Compound  Space group  System  Functional  Mean atomic volume [Å^3/atom]  observed
monoclinic Hf$_2$ZrTiSi$_4$  Pm, monoclinic  biaxially strained by -0.8% in the (010) plane  r2SCAN  16.4  -
Sn2TiGeS4Se4  No. 5  -  PET-OMAD-S (machine-learned potential)  26.9  -
orthorhombic RhCuAl$_4$  Cmmm, orthorhombic  P = 10 GPa  PBE  15.5  -
rhombohedral TaNbC$_2$  R$\bar{3}$m, rhombohedral  -  PBE  11.2  -
orthorhombic BaMgHfZrO$_6$  Pmmm, orthorhombic  -  PBE  14.3  -
orthorhombic ScPdZn  Cmcm, orthorhombic  -  r2SCAN+rVV10  16.8  -
tetragonal BiSbO$_4$  I4$_1$/a, tetragonal  P = 5 GPa  PBE  13.5  BiSbO4 (C2/c) at ambient pressure: volume = 12.86 Å³/atom (293 K, diffraction)
wurtzite InN  P63mc  -  PBEsol+D3(BJ)  15.6  volume = 15.39 Å³/atom (diffraction)
Ti  Fm-3m  -  PBEsol  16.6  Ti (P63/mmc): volume = 17.64 Å³/atom (diffraction)
purple plague (AuAl$_2$)  -  P = 6 GPa  EAM (force field)  18.4  AuAl2 (Fm-3m) at ambient pressure: volume = 18.00 Å³/atom (diffraction)
orthorhombic Ga$_4$P$_3$As  Amm2, orthorhombic  -  PBE+D3  21.1  -
orthorhombic WVSi$_2$  Pmm2, orthorhombic  biaxially strained by +1.2% in the (010) plane  PET-OMAD-S (machine-learned potential)  13.9  -
cubic Hf$_3$SnO$_8$  P$\bar{4}$3m, cubic  -  revPBE  11.5  -
orthorhombic Mn$_2$PAs  Pmc2$_1$, orthorhombic  biaxially strained by -0.75% in the (001) plane  PBE  13.0  -
RuNi  R-3m  +1% biaxial strain in the (0001) plane  SevenNet-0 (machine-learned potential)  12.7  -
K6Si2O7  P21/c  +0.8% uniaxial strain along [010]  PBEsol  16.9  unstrained K6Si2O7 (P21/c): volume = 17.05 Å³/atom (diffraction)